{"formula": "orthorhombic SrGd₂O₄", "sg": "Pnma, no. 62", "xc": "r2SCAN meta-GGA", "remark": "without LO-TO splitting", "highest optical phonon frequency at Γ [cm-1]": 601}
{"formula": "GdInO3", "sg": "P63cm", "experiment": "highest zone-centre phonon 607 cm⁻¹ (powder, Raman scattering)", "xc": "r2SCAN meta-GGA", "remark": "without LO-TO splitting", "highest optical phonon frequency at Γ [cm-1]": 634}
{"formula": "monoclinic Mg₂Si₂AsP₃", "sg": "C2, no. 5", "xc": "r²SCANh", "remark": "without LO-TO splitting", "highest optical phonon frequency at Γ [cm-1]": 483}
{"formula": "tetragonal Cu₂CdSiS₄", "sg": "I-42m, no. 121", "xc": "r²SCANh", "remark": "without LO-TO splitting", "highest optical phonon frequency at Γ [cm-1]": 517}
{"formula": "monoclinic NiTeO₄", "sg": "P2/c, no. 13", "xc": "r²SCAN+U", "remark": "without LO-TO splitting", "highest optical phonon frequency at Γ [cm-1]": 774}
{"formula": "monoclinic Ca₂InTaO₆", "sg": "P2₁/c, no. 14", "xc": "DFT (PBEsol)", "remark": "without LO-TO splitting", "highest optical phonon frequency at Γ [cm-1]": 776}
{"formula": "Sr5Ta2O10", "sg": "Cmc21", "xc": "r²SCANh", "remark": "without LO-TO splitting", "highest optical phonon frequency at Γ [cm-1]": 827}
{"formula": "Ga2AlTe3", "sg": "C2/m", "xc": "r²SCAN+D4", "remark": "without LO-TO splitting", "highest optical phonon frequency at Γ [cm-1]": 380}